Simulation summary

1. PtSSe [C2/m]: optB88-vdW (remark: doubtful) electronic DOS in a window of about ±0.2 eV centered on the Fermi energy 0.125 states/eV per atom
2. gamma-Si3N4 [Fd-3m], -1.6% biaxial strain in the (110) plane: GFN1-xTB (tight binding) average electron effective mass 1.03 m_0 [experiment: Si3N4 (amorphous): electron mass 0.5 m_e (film, approximate value)]
3. tetragonal Hf1 Ni1 Si2 [P4/mmm]: PBEsol ρ 8.776 g/cm³, mean NN distance 2.678 Å, lattice parameter a 3.873 Å, cell length c 3.700 Å, mean Hf-site bond distance (CN = 12) 2.698 Å
4. rhombohedral Sb [R-3m]: r²SCAN average volume per atom 31.3 Å^3/atom [experiment: volume 30.20 Å³/atom (diffraction)]
5. orthorhombic Ca2 In2 O5 [Ima2]: PBE+D3 (remark: doubtful: it includes the strain energy of another functional's geometry) formation energy from the elements -2.22 eV/atom
6. Sr2ZrSnO6 [P4/mmm]: PBEsol ρ 5.845 g/cm³, mean NN distance 2.207 Å, lattice parameter a 5.768 Å, cell length c 4.108 Å, mean Zr-site bond distance (CN = 6) 2.052 Å
7. Cl3 Cr1, ultrathin sheet, on the lattice of CrBr3: PBEsol mean NN distance 2.365 Å, thickness excluding van der Waals radii 2.555 Å, mean Cl-site bond distance (CN = 2) 2.365 Å
8. tetragonal Br1 Cl3 Cs2 Rb2 [P4mm]: PET-MAD-S 1.6 (machine-learned potential) (remark: without LO-TO splitting) highest phonon wavenumber at q = 0 (without LO–TO splitting) 142 cm-1
9. Cd2TiGeO6 [R3], -1% biaxial strain in the (0001) plane: PBE strain energy per atom 2.632 meV atom⁻¹, avg. in-plane stress (+ = tension) -3.333 GPa
10. trigonal Cr1 N3 Ti1 W1 [P-3m1]: PET-OMat-S (machine-learned potential) bulk modulus B 287 GPa
11. tetragonal Ba1 C1 Co1 O2 [P4/mmm]: CHGNet 0.3.0 (machine-learned potential) wavenumber of the lowest-lying optical phonon at the Brillouin zone centre (negative if imaginary) -501.4 cm-1
12. cubic As4 B1 Ga3 [P-43m]: PET-OMAD-S (machine-learned potential) average volume per atom 20.1 Å^3/atom
13. Hf2TiMoSi4 [Pmmm], at 6 GPa: PBE average volume per atom 15.4 Å^3/atom
14. orthorhombic Cu1 K2 Sb1 [Cmcm]: PBE ρ 3.290 g/cm³, mean NN distance 3.057 Å, lattice parameter a 10.63 Å, unit cell dimension b 7.943 Å, cell length c 6.302 Å, mean Cu-site bond distance (CN = 2) 2.528 Å
15. cubic Cr7 Ge2 Zn6 [Fd-3m]: PBE magnetic moment 0.00 μB per atom
16. rhombohedral Ir1 Si4 Ti1 [R-3m], on the lattice of TiNiSi4: PBEsol mean NN distance 2.423 Å, mean Ir-site bond distance (CN = 8) 2.415 Å